Simulation summary

crystal & space group & system & theory & result & experiment \\
\hline
LiNa₂F₃ & P-3m1 & - & HSE06@PBE & theoretical smallest direct gap 8.766 eV & - \\
TiSnBa₂O₆ & Pmm2 & constrained to the Sr₂SnTiO₆ lattice & r2SCAN meta-GGA & theoretical smallest direct gap 2.971 eV & - \\
2H-tungsten(IV) selenide & - & (0001)-plane biaxial strain: +1% & GFN1-xTB (tight binding) & theoretical smallest direct gap 1.826 eV & unstrained WSe2 (2H, P63/mmc): smallest direct gap = 1.71 eV (77 K, A exciton transition energy, exciton binding not added) \\
CdBaPF & P4/nmm & - & GW (G0W0@PBEsol) & theoretical smallest direct gap 1.863 eV & - \\
GaInBi₂O₆ & P-6m2 & at a pressure of 6 GPa & HSE06@PBE & theoretical smallest direct gap 3.173 eV & - \\
AlBN2 & P3m1 & +4.5% biaxial strain in the (0001) plane, other dimensions held & HSE06@PBE & theoretical smallest direct gap 5.542 eV & - \\
ordered Hf₀.₆Zr₀.₄O₂ & I4/mmm & (001)-plane biaxial strain: +1.5% & SCAN & theoretical smallest direct gap 3.828 eV & - \\
monoclinic InGaO3 & C2/m & - & HSE06@PBE & theoretical smallest direct gap 2.740 eV & band gap = 3.3 eV (β-Ga2O3 type, approximate) \\
Cu2InGaO4 & P-3m1 & - & HSE06 hybrid DFT & theoretical smallest direct gap 3.011 eV & - \\
Bi₃LaO₈ & Cm & (100)-plane biaxial strain: +3% & HSE06@PBE & theoretical smallest direct gap 2.137 eV & - \\
cubic zinc monosulfide & - & - & GW (G0W0@PBE) & theoretical smallest direct gap 3.257 eV & band gap = 3.68 eV (zincblende, 300 K) \\
cubic perovskite caesium calcium fluoride & - & - & GW (G0W0@PBE) & theoretical smallest direct gap 10.56 eV & - \\
GaAlAsSb & R3m & - & LAK & theoretical smallest direct gap 1.114 eV & - \\
Al₄GaYN₆ & Cm & (001)-plane biaxial strain: +1% & PBE0@PBE & theoretical smallest direct gap 4.627 eV & - \\
AlGaO₃ & R3c & (0001)-plane biaxial strain: +2.4% & GW (G0W0@PBE) & theoretical smallest direct gap 5.569 eV & AlGaO3 (alloy, R-3c): band gap = 6.45 eV (film, XPS energy-loss onset) \\
NaLaHf2O6 & Amm2 & at 4 GPa & HSE06@PBE & theoretical smallest direct gap 5.851 eV & - \\
WSSe & - & two-dimensional crystal & WC & theoretical smallest direct gap 1.806 eV & - \\
TaScBa₂O₆ & P4/mmm & constrained to the Ba₂AlTaO₆ lattice & HSE06 hybrid DFT & theoretical smallest direct gap 2.329 eV & unstrained TaScBa2O6 (Fm-3m): band gap = 4.66 eV (powder, diffuse reflectance) \\
PbCsBr₂I & Amm2 & +3% uniaxial deformation along [100], cell otherwise fixed & DFT (PBEsol) & theoretical smallest direct gap 1.447 eV & - \\
ordered Cd₀.₇₅Hg₀.₂₅S & P3m1 & -2% uniaxial deformation along [11-20] & DFT (PBEsol) & theoretical smallest direct gap 0.450 eV & - \\
CdCaS₂O₈ & Amm2 & +2.4% uniaxial deformation along [100] & HSE06@PBE & theoretical smallest direct gap 5.948 eV & - \\
Li2ZnCdP2 & P-4m2 & -1% uniaxial strain along [100] & HSE06@PBE & theoretical smallest direct gap 1.730 eV & - \\
ZrMnO₃ & R-3 & - & HSE03 & theoretical smallest direct gap 4.330 eV; largest spin moment on one atom 4.561 μB & - \\
LaTaO4 & P-4m2 & - & DFT (PBEsol) & theoretical smallest direct gap 2.657 eV & - \\
Si₂GeO₆ & C222 & - & r²SCANh & theoretical smallest direct gap 6.287 eV & - \\
Mo2S3Se & P2/m & - & HSE06 hybrid DFT & theoretical smallest direct gap 1.894 eV & - \\
GeSi2 & Imm2 & - & PBE0@PBE & theoretical smallest direct gap 2.281 eV & - \\
cubic cadmium(II) selenide & F-43m & - & PBEsol0 & theoretical smallest direct gap 1.853 eV & band gap = 1.7 eV (sphalerite, 300 K, direct) \\
GaInCl₂Br₂ & C2/m & (100)-plane biaxial strain: +1% & GLLB-SC & theoretical smallest direct gap 2.982 eV & - \\
Na₄GeO₃ & Cc & constrained to the Na₄SnO₃ lattice & PBEsol0 & theoretical smallest direct gap 3.486 eV & - \\
LiCsH₄SO₅ & Cm & - & PBE0@PBE & theoretical smallest direct gap 6.986 eV & - \\
Al₃InP₂As₂ & Pmm2 & -0.8% uniaxial deformation along [100] & r2SCAN meta-GGA & theoretical smallest direct gap 1.663 eV & - \\